LaCo [P6<sub>3</sub>/mmc], +0.5% (0001) biaxial strain
functional: GGA-PBEsol
strain normal to the (0001) plane: -0.339 %

B4 MgS, hexagonal wurtzite as starting point
functional: vdW-DF3-opt2
volume: 22.7 Å³ per atom
observed: MgS (Fm-3m): volume = 17.61 Å³/atom (diffraction)

Pb<sub>5</sub>S<sub>2</sub>SeTe<sub>2</sub> [I4mm], at p = 6 GPa
functional: GW (G₀W₀@HSE06)
remark: doubtful
calculated smallest direct gap: 0.319 eV

Ti<sub>8</sub>MoWCo<sub>6</sub> [I4/mmm]
functional: MACE-MPA-0 (machine-learned potential)
bulk modulus: 168 GPa

TiPt<sub>3</sub>S<sub>3</sub>Se<sub>5</sub> [P3m1]
functional: HSE06+D3(BJ)
volume: 19.0 Å³ per atom

Cu<sub>2</sub>Al<sub>5</sub> [R-3m], +1.6% biaxial strain parallel to (0001), zero out-of-plane strain
functional: r²SCAN
density of states within about 0.2 eV of the Fermi level: 0.333 states/eV per atom
energy relative to the unstrained cell: 5.373 meV/atom
mean in-plane stress, positive in tension: 3.578 GPa

MgZrO3 [P4mm]
functional: MS2
mean electron effective mass: 0.45 electron masses

U<sub>2</sub>RhIn<sub>8</sub> [P4/mmm]
functional: LDA
remark: not the ground state
density of states within about 0.4 eV of the Fermi level: 1.521 states/eV per atom
spin polarisation near the Fermi level: 58.46 %
largest spin moment on one atom: 2.097 μB
observed: ordered moment = 1.7 μB (single crystal, for U, single-crystal neutron diffraction)

Sr<sub>2</sub>BiI [R-3m]
functional: LDA
formation energy: -1.43 eV per atom

FePtCu2 [I-4m2]
functional: EAM (force field)
bulk modulus: 155 GPa

TaRh [P2<sub>1</sub>/m]
functional: PET-OMat-S (machine-learned potential)
remark: without LO-TO splitting
highest zone-center phonon frequency: 198 cm⁻¹

Ta5Mn4Co [P4/mmm]
functional: MACE-MPA-0 (machine-learned potential)
shear modulus (Hill average): 96.95 GPa
Young's modulus (Hill average): 255.9 GPa
elastic constant C11: 404.2 GPa
elastic constant C12: 170.3 GPa
elastic constant C13: 162.6 GPa
elastic constant C33: 340.0 GPa